## AsIn2N (space group P3m1), (10-10) in-plane biaxial strain of -1.5%, no out-of-plane cell relaxation
PBEsol results
density of states within about 0.2 eV of the Fermi energy: 0.187 states/eV per atom
energy difference ΔE with respect to the unstrained lattice: 5.877 meV/atom
average of the two in-plane principal stresses (tension taken as positive): -2.938 GPa

## face-centered cubic silver
PBE results
density of states within about 0.2 eV of the Fermi energy: 0.275 states/eV per atom
average v_F: 13.92 10⁵ m/s
shear modulus (VRH average): 28.12 GPa
E_VRH: 76.45 GPa
elastic constant C11: 111.0 GPa
elastic constant C12: 80.51 GPa
expt.: shear modulus = 30.3 GPa (fcc), Young's modulus = 76 GPa (fcc), C11 = 124 GPa (single crystal, 300 K), C12 = 89.7 GPa (fcc, single crystal, 298 K)

## Ti2GaAl (space group P4/mmm)
PBE results
density of states within about 0.2 eV of the Fermi energy: 0.816 states/eV per atom

## Ag3Cd (space group P63/mmc), uniaxial strain ε = -1% along [11-20]
PBEsol results
density of states within about 0.2 eV of the Fermi energy: 0.230 states/eV per atom
energy difference ΔE with respect to the unstrained lattice: 0.593 meV/atom
uniaxial tensile stress (negative in compression): -0.922 GPa

## AuCoVY (space group Amm2)
r2SCAN results
density of states within about 0.2 eV of the Fermi energy: 0.630 states/eV per atom
average v_F: 2.568 10⁵ m/s

## CuFPSn (space group P4/mmm), +1.5% shear, axes [001] and [100]
LAK results
density of states within about 0.2 eV of the Fermi energy: 0.130 states/eV per atom

## CoH3Zr (space group Cmcm)
rev-vdW-DF2 results
density of states within about 0.2 eV of the Fermi energy: 0.467 states/eV per atom
degree of spin polarisation around E_F: 1.75 %

## W4MoC5 (space group Cm), -3% uniaxial strain along [010], other dimensions held
LDA results
density of states within about 0.2 eV of the Fermi energy: 0.159 states/eV per atom